DFT results

DFT-r2SCAN gives cubic Br6 Na2 Ru1 (Fm-3m, no. 225) a theoretical VBM–CBM gap of 0.00 eV.

DFT (LDA) predicts that trigonal Co4 Cu3 Ge2 (P-3m1, no. 164) has a theoretical VBM–CBM gap of 0.00 eV.

revTPSS predicts that RuIn3 (P42/mnm) (+2% biaxial strain in the (110) plane, other dimensions held) has a theoretical VBM–CBM gap of 0.18 eV.

DFT-HSE06 gives tetragonal Cu1 Rh2 Sc1 (P4/mmm, no. 123) a theoretical VBM–CBM gap of 0.00 eV.

DFT (LDA) gives orthorhombic Ba1 Pb3 S4 (Cmmm, no. 65) ([010] axis strained uniaxially by +1.6%) a theoretical VBM–CBM gap of 0.85 eV.

TASK gives monoclinic Ba2 Pb1 Se4 Sr1 (P2/m, no. 10) ((001) plane strained biaxially by +2.25%, remaining dimensions unchanged) a theoretical VBM–CBM gap of 3.37 eV.

AM05 gives monoclinic Al1 Ga2 In1 P4 (Pm, no. 6) a theoretical VBM–CBM gap of 1.18 eV.

DFT-HSE06 gives orthorhombic Ga1 In1 Se4 Sr1 (I222, no. 23) a theoretical VBM–CBM gap of 2.95 eV.

DFT-HSE06 gives tetragonal Al2 Ge1 Te1 (I-42d, no. 122) (+2.25% [100]/[001] shear strain) a theoretical VBM–CBM gap of 1.56 eV.

HSEsol predicts that monoclinic Cr1 Cu1 Te4 (P2/m, no. 10) has a theoretical VBM–CBM gap of 0.00 eV.

Experimentally, Mg1 O3 Zn2 (alloy, P63mc) has a band gap of 3.99 eV (film, optical transmission). DFT-PBEsol gives orthorhombic Mg1 O3 Zn2 (Immm, no. 71) a theoretical VBM–CBM gap of 1.63 eV.

DFT-HSE06 predicts that trigonal Al1 As2 Ga3 Sb2 (P3m1, no. 156) (at 4 gigapascals) has a theoretical VBM–CBM gap of 0.41 eV.